| Formula | Space group | System | Functional | Remark | Computed lowest direct bandgap [eV] | observed |
|---|---|---|---|---|---|---|
| rock-salt KCl | Fm-3m | at 4 GPa | HSE06@PBE | - | 7.026 | KCl (Fm-3m) at ambient pressure: band gap 8.7 eV |
| 2H-lead diiodide | - | (0001) in-plane biaxial strain of +3%, no out-of-plane cell relaxation | PBE0 | - | 3.596 | unstrained PbI2 (P-3m1): band gap 2.32 eV (298 K, direct) |
| 4H-silicon carbide | - | P63mc configuration 2 prior to optimization | RPBE | - | 3.414 | SiC (cubic, F-43m): smallest direct gap 6.0 eV (300 K) |
| monoclinic Sn₂OF₂ | C2/m | uniaxially strained by -1.5% along [001] | HSE06@PBE | - | 3.355 | - |
| cubic AlAs (aluminum arsenide) | Pa-3 | - | HSE06 | - | 0.994 | AlAs (F-43m): smallest direct gap 3.0 eV (approximate) |
| SrBi2O4 | - | sheet | HSE06@PBE | - | 4.246 | - |
| trigonal Sc₂Ge₂Te₅ | P-3m1 | +2.4% (0001) biaxial strain | HSE06 | - | 1.020 | - |
| orthorhombic InAl₂N₃ | Cmc2₁ | - | PBEsol | - | 2.245 | - |
| trigonal ordered WSe₀.₅Te₁.₅ | P-3m1 | under an applied pressure of 4 GPa | HSE06@PBE | doubtful: the step to a band edge, which was taken from another method's bands, may not hold here | 1.232 | - |
| HfO2 | P42/nmc | +1.5% biaxial strain in the (001) plane | HSE06@PBE | - | 6.393 | unstrained HfO2 (monoclinic, P21/c): smallest direct gap 5.61 eV (powder, 300 K, diffuse reflectance) |
| monoclinic ordered LuGa₀.₅Al₀.₅O₃ | C2/m | - | HSE06@PBE | - | 5.898 | - |
| tetragonal ordered Hf₀.₂₅Zr₀.₇₅O₂ | P-4m2 | - | GW (G0W0@PBE) | - | 5.695 | - |
| triclinic ordered AlTa₀.₅Nb₀.₅N₂O | P1 | uniaxially strained by -2.4% along [100] | HSE03 | - | 3.871 | - |
| Ti3SiO8 | C2/m | - | PBEsol | - | 1.477 | - |
| In2GaAlO6 | P-6m2 | -2.25% biaxial strain in the (0001) plane, other dimensions held | HSE06@PBE | - | 4.218 | - |
| triclinic In₂Ga₄ScAlSe₁₂ | P1 | - | PBEsol0 | - | 2.096 | - |